At the PBE level, the (110) facet of orthorhombic tridymite (silicon dioxide) [C222_1] (thickness t = 13.2 Å) shows an EA of 4.91 eV. In experiments on SiO2 (amorphous), the electron affinity is 0.9 eV (298 K).

At the PBEsol level, Mo3TiC3N [P3m1] shows a ρ of 7.882 g cm⁻³, a mean distance to the closest neighbouring atom of 2.151 Å, a unit-cell parameter a of 2.892 Å, a cell parameter along the c axis of 11.22 Å, an average nearest-neighbor distance around N (CN = 6) of 2.191 Å and an average nearest-neighbor distance around C (CN = 6) of 2.178 Å.

According to r2SCAN, the neutral iron vacancy in R-phase BFO (30-atom simulation cell) (remark: doubtful) has a total magnetic moment per cell of 2 μB.

According to r2SCAN, neutral oxygen at an interstitial site in Hf5C4N [R-3m] (30-atom simulation cell) has an electronic density of states near the Fermi level (within about 0.4 eV) of 0.147 states/eV per atom.

According to LDA, a tin-on-indium substitution in In2SbAs [P-4m2] (1 out of 16) (remark: doubtful) has a substitution energy E_sub of 0.43 eV.

At the optB86b-vdW level, a 2D slab of WSTe [R3m] (2-layer stack) (remark: doubtful) shows an EA of 5.70 eV.

At the LDA level, SnZr3Sr4O12 [P4/m] (remark: doubtful) shows a directionally averaged hole effective mass (harmonic mean) of 2.422 mₑ.

According to optB88-vdW, a 2D slab of MoWS2Se2 [Cm] (1-layer-thick film) has a directionally averaged hole effective mass (harmonic mean) of 0.542 mₑ.

According to HSE06@PBE, the (11-20) surface of InAlP2 [P3m1] (6.0 Å film) has a theoretical smallest direct gap of 2.130 eV. In experiments on Al0.5In0.5P (alloy, F-43m), the smallest direct gap is 2.69 eV (film, 5 K).

At the r2SCAN level, the (010) facet of PbAu2BaO4 [C2/m] (thickness t = 5.7 Å) (remark: doubtful: it includes the strain energy of another functional's geometry) shows a surface energy per unit area of 0.47 J m-2.

At the LDA level, a (110) film of NiAl (about 14 Å thick) shows an electronic density of states near the Fermi level (within about 0.2 eV) of 0.492 states/eV per atom.

According to PBEsol, the (10-10) facet of CV2 [P-3m1] (thickness t = 5.0 Å) has a surface energy per unit area of 3.56 J m-2.

According to HSE06, neutral antisite tellurium on the germanium sublattice in a sheet of germanium monotelluride (GeTe) (36-atom simulation cell) has an EA of 3.73 eV.

At the PBE level, the (100) surface of Co3NiCu2 [C2/m] (6.2 Å film) shows a net spin moment of 0.98 Bohr magnetons per atom.

At the RPBE level, the (10-10) surface of C14 ScMn2 [P63/mmc] (12.6 Å film) (remark: doubtful) shows a vacuum work function of 2.58 eV.

According to PBEsol, an yttrium-on-strontium substitution in SrC2N2S2 [C2/c] (1 out of 4) (remark: doubtful) has a total magnetic moment per cell of 0.500 μB and a maximum local spin moment of 0.090 μB.